Simulation summary

monoclinic CaSn2Se3 (calcium tin selenide) in C2/m, (010) surface, 12.7 Å film by r²SCAN+rVV10 → valence band maximum below the vacuum level 5.04 eV
orthorhombic HgGeSe in Pmn21, (100) surface, 7.8 Å film by HLE17 → valence band maximum below the vacuum level 5.70 eV
orthorhombic Cd2ZnSe3 (cadmium zinc selenide) in Imm2, (010) surface, 18.9 Å film by r²SCAN+D3(BJ)-ATM → valence band maximum below the vacuum level 5.85 eV
KNa2Sb in Fm-3m, (110) surface, 8.2 Å film by rev-vdW-DF2 → valence band maximum below the vacuum level 3.52 eV
Sr2YSbO6 in P21/c, (010) surface, 11.7 Å film by r²SCAN → valence band maximum below the vacuum level 5.86 eV
orthorhombic YbCeSe3 (ytterbium cerium selenide) in Cmcm, (100) surface, 8.0 Å film by HSE06 → valence band maximum below the vacuum level 5.15 eV
orthorhombic Pb2O3 (lead sesquioxide) in Pnma, (001) surface, 5.9 Å film by HISS → valence band maximum below the vacuum level 6.27 eV
orthorhombic ordered Cd0.4Zn0.6S0.6Se0.4 in Imm2, (100) surface, 7.9 Å film by HSE06 → valence band maximum below the vacuum level 6.43 eV
rhombohedral Ga4BAs4Sb in R3m, (11-20) surface, 3.9 Å film by HISS → valence band maximum below the vacuum level 5.95 eV
tetragonal Li2O (lithium oxide) in P42/mnm, (001) surface, 18.4 Å film by HISS → valence band maximum below the vacuum level 6.39 eV
monoclinic Sr2Ru3O8 (strontium ruthenium oxide) in C2/m, (110) surface, 10.8 Å film by HSE06 → valence band maximum below the vacuum level 4.66 eV
orthorhombic BaMnF4 (barium manganese fluoride) in Cmc21, (010) surface, 7.5 Å film by HSE06 (remark: not the ground state) → valence band maximum below the vacuum level 5.98 eV
Ba2MgSeO6 in Fm-3m, (110) surface, 8.4 Å film by SOGGA → valence band maximum below the vacuum level 5.24 eV
AlB2N3 in P63/mcm, sheet, 1 layer by HSE06 → valence band maximum below the vacuum level 6.18 eV
SnGeSe2 in P21/m, sheet, 2 layers by HSE06 → valence band maximum below the vacuum level 4.92 eV
tetragonal zircon bismuth vanadate in I41/amd, (100) surface, 7.3 Å film by r²SCAN+D3(BJ)-ATM → valence band maximum below the vacuum level 7.67 eV
rhombohedral LaLuO3 (lanthanum lutetium oxide) in R-3, (0001) surface, 10.2 Å film by r²SCAN → valence band maximum below the vacuum level 2.66 eV
orthorhombic Li5NBr2 in Immm, (010) surface, 12.0 Å film by HISS → valence band maximum below the vacuum level 4.01 eV
monoclinic ordered PtSe1.5Te0.5 in Pm, atomically thin sheet, 2 layers by HSE06+D3(BJ) (remark: doubtful: this k-mesh is coarse for a metal) → valence band maximum below the vacuum level 4.55 eV
orthorhombic MgHN in Ama2, (110) surface, 5.3 Å film by rev-vdW-DF2 → valence band maximum below the vacuum level 4.56 eV
orthorhombic ordered Hg0.2Zn0.8S0.6Se0.4 in Imm2, (100) surface, 5.9 Å film by HISS → valence band maximum below the vacuum level 6.59 eV
cubic SrCaGe (strontium calcium germanide) in F-43m, (110) surface, 13.0 Å film by r²SCAN → valence band maximum below the vacuum level 3.17 eV
tetragonal CuAlSe2 (copper aluminum diselenide) in P42/m, (101) surface, 12.5 Å film by HSE06 → valence band maximum below the vacuum level 6.59 eV
K4AgCl5 in I4, (100) surface, 14.3 Å film by HLE17 → valence band maximum below the vacuum level 7.03 eV
FeF2, (001) film, about 10 Å thick, with Br for the outermost F by HSE12s (remark: doubtful: the result may owe much to the strain of another method's geometry) → valence band maximum below the vacuum level 7.31 eV
orthorhombic RbH2OF in Pnma, (010) surface, 6.2 Å film by HSE06 → valence band maximum below the vacuum level 7.73 eV
orthorhombic ordered Cd0.2Zn0.8Se0.8Te0.2 in Imm2, (010) surface, 8.2 Å film by LDA → valence band maximum below the vacuum level 5.20 eV
monoclinic Co2Ge3O8 in C2/m, (100) surface, 14.3 Å film by HSE06 → valence band maximum below the vacuum level 5.92 eV
orthorhombic Cu2SnS3 (dicopper tin trisulfide) in Cmc21, (110) surface, 11.4 Å film by MS1 → valence band maximum below the vacuum level 5.05 eV; vs measured: Cu2SnS3 (Cc): ionisation energy = 5.18 eV (powder, photoemission yield spectroscopy)
triclinic RaI4 (radium iodide) in P-1, (100) surface, 11.6 Å film by PBEsol → valence band maximum below the vacuum level 5.76 eV
Sr2SeBr2, atomically thin sheet by HSE03 → valence band maximum below the vacuum level 7.23 eV
orthorhombic K2AuCoO4 (potassium gold cobalt oxide) in Amm2, (010) surface, 8.8 Å film by HISS → valence band maximum below the vacuum level 5.38 eV